Calculated properties

Cs8Li5Cu3Te8 (P222) / HSE06+D3 / heat of formation -1.0 eV atom⁻¹
Ga3Cu2AgO6 (P-3m1, trigonal) / DFT-HSE06 / heat of formation -1.4 eV atom⁻¹
C15 Cr2Ta / DFT-PBEsol / heat of formation -0.1 eV atom⁻¹ [experiment: formation enthalpy = -0.0932 eV per atom (at 298 K, from earlier thermochemical measurements)]
CeSr2O4 (Pbam, orthorhombic) / DFT-r2SCAN / heat of formation -3.3 eV atom⁻¹
TiNi2Te2 (Pnma, orthorhombic) / DFT-r2SCAN / heat of formation -0.5 eV atom⁻¹
Sc22RbC17 (P-1, triclinic) / DFT-r2SCAN / heat of formation -0.5 eV atom⁻¹
Al2MgSi10O24 (P1, triclinic) / DFT-PBEsol / heat of formation -2.8 eV atom⁻¹
CsCrSe (P4/nmm) / r2SCAN+rVV10 / heat of formation -0.8 eV atom⁻¹
NbSrO3 (Cmcm, orthorhombic) / DFT-r2SCAN / heat of formation -3.0 eV atom⁻¹
Sc2FeS4 (Fd-3m, cubic) / DFT-r2SCAN / heat of formation -1.7 eV atom⁻¹
AlBeAgSe3 (P2_1, monoclinic) / r2SCAN+rVV10 / heat of formation -0.8 eV atom⁻¹
InYS2 (C2, monoclinic) / r2SCAN+rVV10 / heat of formation -1.6 eV atom⁻¹